Calculated properties

[PBE+D3(BJ)] MgCd₂HgTe₄ (space group Cm), ε_[001] = +2.4%, uniaxial: calculated lowest direct band-gap energy E_dir = 0.684 eV
[HSE06@PBE] SrZrO3 (space group Pnma): calculated lowest direct band-gap energy E_dir = 5.761 eV
[HSE06@PBE] ordered In₀.₅Ga₀.₅N (space group P4̄m2): calculated lowest direct band-gap energy E_dir = 1.343 eV [measured: In0.5Ga0.5N (alloy, wurtzite, P63mc): band gap = 1.75 eV (film, 295 K, optical absorption)]
[HSE06@PBE] Ga₅InAs₆ (space group Pmm2): calculated lowest direct band-gap energy E_dir = 0.910 eV
[DFT-r2SCAN] Li₂TaVO₆ (space group R3̄): calculated lowest direct band-gap energy E_dir = 1.815 eV
[DFT-PBE] ordered ZnSe₀.₅Te₀.₅ (space group P3m1), at a pressure of 8 GPa: calculated lowest direct band-gap energy E_dir = 0.771 eV [measured: ZnSe0.5Te0.5 (alloy, F-43m) at ambient pressure: band gap = 2.3 eV]
[HSE06@PBE] B₂NP (space group P6̄m2): calculated lowest direct band-gap energy E_dir = 0.682 eV
[HSE06@PBE] ordered Sn₀.₂₅Si₀.₇₅O₂ (space group P2/m), ε_[001] = -0.75%, uniaxial: calculated lowest direct band-gap energy E_dir = 5.043 eV
[DFT-PBEsol] rhombohedral potassium niobium oxide: calculated lowest direct band-gap energy E_dir = 3.324 eV
[revTPSS] chalcopyrite silver aluminum disulfide: calculated lowest direct band-gap energy E_dir = 2.077 eV [measured: band gap = 3.13 eV (single crystal, room-temperature gap)]
[r2SCAN+rVV10] ordered BeSe₀.₂₅S₀.₇₅ (space group P4̄3m): calculated lowest direct band-gap energy E_dir = 3.054 eV
[GW (G0W0@PBE)] InAl3P4 (space group R3m): calculated lowest direct band-gap energy E_dir = 2.673 eV